formula	symmetry	system	functional	remark	ionization energy [eV]	lab value
SnBiSbS4	-	neutral bismuth-on-antimony antisite in a sheet, 28-atom cell	r2SCAN	doubtful	5.99	-
InGaSeTe	P3m1	sheet, 3 layers	r²SCAN+D3(BJ)	doubtful	5.20	-
SnGeSe2	Pmc21	2D slab, 1 layer	HSE06@PBE	doubtful	5.11	-
zinc-blende InP	F-43m	(110) surface, 6.3 Å film	PBE	-	5.22	ionisation energy 5.69 eV ((110) face, photothreshold)
(11-20)-oriented Sc3InN4 surface	R-3m	8.0 Å film	PBE0	-	4.48	-
Bi2Sb4Se9	-	2D slab	r2SCAN	-	5.72	-
α-Hg2MoO4	C2/c	sheet, 1 layer	LDA	-	6.84	-
(110)-oriented calcium chloride surface	Fm-3m	9.4 Å film	HSEsol	-	7.24	-
zinc-blende GaAs	F-43m	(110) surface, 12.2 Å film	WC+SOC	-	4.91	ionisation energy 5.47 eV ((110) face, 300 K, photoelectric threshold)
moganite (silica)	-	(001) facet, 13.7 Å film	LDA	-	7.08	SiO2 (amorphous): ionisation energy 9.4 eV
PtAsBr	P3m1	2D slab, 4 layers	PBE	doubtful: the smearing may have much effect on the result	5.29	-
(100)-oriented Ga3AsSb2 surface	I-4m2	6.3 Å film	PBEsol+D3(BJ)	-	4.58	-
(110)-oriented MgLiBi surface	F-43m	9.2 Å film	BLYP	doubtful: the cells may differ in a second way, such as a distortion that only some of them made, so their differences needn't come from the stated change	3.64	-
(010)-oriented In3AlP4 surface	Cm	4.1 Å film	HSE06@PBE	-	5.99	-
(11-20)-oriented yttrium orthoaluminate surface	R-3c	10.5 Å film	PBEsol	-	6.59	-
Ge4Si3C	P3m1	(11-20) surface, 9.5 Å film	PBE+rVV10L	-	4.75	-
(110)-oriented aluminum antimonide surface	-	8.8 Å film	HSE06@PBE	-	5.19	ionisation energy 5.22 eV ((110) face)
(11-20)-oriented Ga3AlAs4 surface	R3m	6.0 Å film	r2SCAN	-	5.31	-
MoTeSe	C2/m	2D slab, 2 layers	HSE06@PBE	-	5.03	-
(101)-oriented bismuth oxytelluride surface	I4/mmm	7.6 Å film	PBEsol	-	4.13	-
Sn2S3Se	C2/m	2D slab, 1 layer	PBE+D3(BJ)	doubtful	6.42	-
ZrPtS2Se2	Pm	2D slab, 1 layer	r2SCAN	doubtful	5.57	-
(100)-oriented Si3CGe2 surface	I-4m2	3.6 Å film	PBE	-	4.27	-
(100)-oriented lithium tantalate surface	Cmcm	13.2 Å film	LDA	-	7.98	-